First-principles data

1. Pb<sub>5</sub>SSe<sub>2</sub>Te<sub>2</sub> [No. 107]: HSE06 average volume per atom 31.5 Å^3/atom
2. MgHgS2 [Pmn21]: SevenNet-l3i5 (machine-learned potential) average volume per atom 23.2 Å^3/atom
3. Rb<sub>4</sub>TeHI [No. 107]: r²SCAN (remark: doubtful) directional harmonic mean hole mass ⟨1/m<sub>h</sub>*⟩⁻¹ 1.340 m₀
4. VPtGe [No. 11], +4.5% biaxial strain in (100), no Poisson relaxation: rVV10 average DOS within approximately ±0.2 eV of the Fermi level 0.665 states/eV per atom
5. ZrSi<sub>3</sub>CGe<sub>3</sub> [No. 38]: mBEEF (remark: doubtful: the cell isn't fully relaxed) average volume per atom 16.2 Å^3/atom
6. CaLa<sub>2</sub>SnO<sub>6</sub> [No. 146]: PBEsol elastic Debye temperature θ<sub>D</sub> 400.0 K
7. infinite-layer SrCuO<sub>2</sub>, +1.6% biaxial strain parallel to (001): optPBE-vdW average DOS within approximately ±0.2 eV of the Fermi level 0.201 states/eV per atom, mean Fermi speed 6.234 10⁵ m/s, energy difference ΔE with respect to the unstrained lattice 6.542 meV per atom, average in-plane stress (tensile positive) 4.848 GPa
8. Pd<sub>3</sub>Cu<sub>2</sub>Ge [No. 65]: r²SCAN elastic Debye temperature θ<sub>D</sub> 318.9 K
9. HgZn<sub>4</sub>SSe<sub>4</sub> [No. 160]: LDA (remark: doubtful: it includes the strain energy of another functional's geometry) formation energy per atom -0.56 eV/atom
10. pyrochlore Sc<sub>2</sub>Si<sub>2</sub>O<sub>7</sub>: AM05 theoretical E<sub>g</sub> (direct) 3.865 eV
11. YAgGa<sub>2</sub>Al [No. 119]: r²SCAN elastic stiffness constant C<sub>33</sub> 185.8 GPa, elastic stiffness constant C<sub>44</sub> 62.58 GPa, ν<sub>H</sub> 0.242, polycrystalline P-wave velocity 5.103 km s⁻¹, v<sub>t</sub> (polycrystal) 2.975 km s⁻¹, elastic Debye temperature θ<sub>D</sub> 368.6 K
12. cubic ReO<sub>3</sub> [No. 221], +0.5% axial strain in the [111] direction: PBEsol+SOC average DOS within approximately ±0.2 eV of the Fermi level 0.219 states/eV per atom, mean Fermi speed 8.418 10⁵ m/s
13. B20 OsSi: HSE06 theoretical band gap 1.17 eV; vs experimental value: band gap 0.34 eV (direct)
14. Sn2PbSi5 [P-42m], on the lattice of Sn2GeSi5: HSE06 theoretical band gap 0.50 eV
15. AgRu2 [P63/mmc]: r²SCAN ρλ figure of merit for c-axis transport 11.99 10⁻¹⁶ Ω m²
16. Ge [No. 12]: PET-OMAD-S (machine-learned potential) average volume per atom 23.8 Å^3/atom; vs experimental value: Ge (Fd-3m): volume 22.64 Å³/atom (298 K, diffraction)
17. Ta<sub>5</sub>TiCN<sub>5</sub> [No. 156]: PBEsol average DOS within approximately ±0.4 eV of the Fermi level 0.418 states/eV per atom, G<sub>VRH</sub> 222.6 GPa, isotropic Young's modulus in the Voigt–Reuss–Hill (VRH) scheme 546.2 GPa, elastic stiffness constant C<sub>11</sub> 625.7 GPa, elastic stiffness constant C<sub>12</sub> 197.6 GPa, elastic stiffness constant C<sub>13</sub> 133.0 GPa
18. BaRh3Ga2 [P6/mmm]: r²SCAN density ρ 8.845 g/cm3, mean NN distance 2.656 Å, a 5.831 Å, c-axis length 3.733 Å, avg. NN distance at the Ga site (6 neighbors) 2.513 Å
19. Hf<sub>3</sub>NbCN<sub>3</sub> [No. 107]: r²SCAN average volume per atom 11.6 Å^3/atom
20. VPt<sub>2</sub> [No. 63]: r²SCAN average volume per atom 14.5 Å^3/atom; vs experimental value: VPt2 (Immm): volume 14.39 Å³/atom (diffraction)
21. Ti<sub>2</sub>VRh [No. 123]: rSCAN (remark: doubtful: it includes the strain energy of another functional's geometry) formation energy per atom -0.48 eV/atom
22. B2 VRu [No. 221], +3% biaxial strain parallel to (110): r2SCAN+D3(BJ)-ATM average DOS within approximately ±0.2 eV of the Fermi level 1.651 states/eV per atom, mean Fermi speed 2.971 10⁵ m/s, energy difference ΔE with respect to the unstrained lattice 27.33 meV per atom, average in-plane stress (tensile positive) 10.14 GPa
23. Mg<sub>4</sub>PtZnGe<sub>2</sub> [No. 187]: r2SCAN+SOC formation energy per atom -0.24 eV/atom
24. Li<sub>2</sub>O [No. 136], -1.2% biaxial strain parallel to (110): PBEsol average volume per atom 9.2 Å^3/atom; vs experimental value: unstrained Li2O (Fm-3m): volume 8.23 Å³/atom (diffraction)